Computed values

GGA-PBEsol gives SiO2 (Pna21) (+3.6% uniaxial strain along [010]) a volume of 15.8 Å³ per atom. In the lab, unstrained SiO2 (P3121) shows a volume of 12.56 Å³/atom (diffraction).

PET-OMat-S (machine-learned potential) gives PbSnSe2 (R-3m, rhombohedral) a volume of 28.9 Å³ per atom.

GGA-PBE gives PdTe2 (P-3m1) (+0.8% biaxial strain in the (0001) plane) a volume of 25.8 Å³ per atom. Measurements on unstrained PdTe2 (P-3m1) find a volume of 23.90 Å³/atom (113 K, diffraction).

PET-OMat-S (machine-learned potential) predicts that BaPbO2S (P4/mmm, tetragonal) (under an applied pressure of 3 GPa) has a volume of 19.8 Å³ per atom.

GGA-PBEsol gives HfTa2Nb2N5 (I4/mmm) a volume of 10.7 Å³ per atom.

GGA-PBEsol predicts that PbSi2 (P3m1, trigonal) has a volume of 25.4 Å³ per atom.

GGA-PBEsol predicts that MgAl3B8 (Pmmm, orthorhombic) ((001) in-plane biaxial strain of +2.4%) has a volume of 9.0 Å³ per atom.

r²SCAN gives Ti2Mo2C3 (R3m, rhombohedral) ((0001) in-plane biaxial strain of +2%) a volume of 11.7 Å³ per atom.